Computed values

Compound, Space group, System, Theory, Result, lab value
orthorhombic ZnSnO2, Imma, -, DFT (PBE), mass per unit volume 4.749 g cm⁻³; average nearest-neighbor distance 2.077 angstrom; a-axis lattice constant 5.534 angstrom; b-axis length 5.595 angstrom; length of lattice vector c 9.762 angstrom; average nearest-neighbor distance at the 4-coordinate Zn site 2.019 angstrom, -
cubic Al3InAs4, P-43m, uniaxial [110] strain of +0.5%, DFT (PBE), mass per unit volume 4.122 g cm⁻³; average nearest-neighbor distance 2.512 angstrom; shortest Al–neighbor distance in the first coordination shell 2.495 angstrom; distance from Al to its farthest first-shell neighbor 2.499 angstrom; mean strain normal to the load axis -0.123 %, -
CdHgTe2, P-4m2, -, DFT (PBEsol), mass per unit volume 6.898 g cm⁻³; average nearest-neighbor distance 2.807 angstrom; a-axis lattice constant 4.594 angstrom; length of lattice vector c 6.482 angstrom; average nearest-neighbor distance at the 4-coordinate Te site 2.811 angstrom, -
AlGa3O6, Cm, -, DFT (PBE), mass per unit volume 5.204 g cm⁻³; average nearest-neighbor distance 1.878 angstrom; a-axis lattice constant 12.31 angstrom; b-axis length 3.040 angstrom; length of lattice vector c 5.839 angstrom; angle between the a and c axes of the conventional cell 104.0 deg, -
rhombohedral CaLaSn2O6, R32, -, DFT (PBE), mass per unit volume 5.961 g cm⁻³; average nearest-neighbor distance 2.195 angstrom; a-axis lattice constant 5.886 angstrom; length of lattice vector c 14.27 angstrom; average nearest-neighbor distance at the 3-coordinate Ca site 2.335 angstrom, -
NbS2, P-3m1, -, PBE+D3(BJ), mass per unit volume 4.783 g cm⁻³; average nearest-neighbor distance 2.467 angstrom; a-axis lattice constant 3.317 angstrom; length of lattice vector c 5.720 angstrom; average nearest-neighbor distance at the 6-coordinate Nb site 2.467 angstrom, "NbS2 (P-3m1): a = 3.42, c = 5.938 Å (film, 293 K, synchrotron powder XRD); NbS2 (rhombohedral, R3m): density = 4.4 g/cm³ (298 K)"
cubic ScHfFe4, F-43m, ε_biax = -3% in the (110) plane, DFT (PBEsol), mass per unit volume 9.538 g cm⁻³; average nearest-neighbor distance 2.494 angstrom; shortest Sc–neighbor distance in the first coordination shell 2.746 angstrom; distance from Sc to its farthest first-shell neighbor 2.979 angstrom; εzz (z normal to the (110) plane) 2.580 %, -
hexagonal close-packed Ni, -, -, DFT (PBEsol), mass per unit volume 9.367 g cm⁻³; average nearest-neighbor distance 2.446 angstrom; a-axis lattice constant 2.446 angstrom; length of lattice vector c 4.016 angstrom; average nearest-neighbor distance at the 12-coordinate Ni site 2.451 angstrom, "a = 2.5, c = 4.09 Å (hexagonal, condensed from nickel vapour); Ni (α): density = 8.9 g/cm³ (293 K)"
orthorhombic HfGeO4, Cmmm, -, DFT (PBE), mass per unit volume 7.743 g cm⁻³; average nearest-neighbor distance 1.959 angstrom; a-axis lattice constant 6.564 angstrom; b-axis length 6.700 angstrom; length of lattice vector c 3.074 angstrom, -
CuSbTe2, R3m, -, DFT (PBE), mass per unit volume 5.614 g cm⁻³; average nearest-neighbor distance 2.708 angstrom; a-axis lattice constant 4.417 angstrom; length of lattice vector c 23.13 angstrom; mean distance between the Te site and its first-shell neighbors 2.599 angstrom, -
monoclinic GeSiP2O, Cc, -, DFT (PBEsol), mass per unit volume 3.192 g cm⁻³; average nearest-neighbor distance 1.926 angstrom; a-axis lattice constant 10.17 angstrom; b-axis length 6.214 angstrom; length of lattice vector c 5.882 angstrom; angle between the a and c axes of the conventional cell 90.27 deg, -
orthorhombic InB2N2P, Amm2, -, r2SCAN+rVV10, mass per unit volume 3.912 g cm⁻³; average nearest-neighbor distance 1.609 angstrom; a-axis lattice constant 6.657 angstrom; b-axis length 3.007 angstrom; length of lattice vector c 16.58 angstrom; mean distance between the In site and its first-shell neighbors 2.016 angstrom, -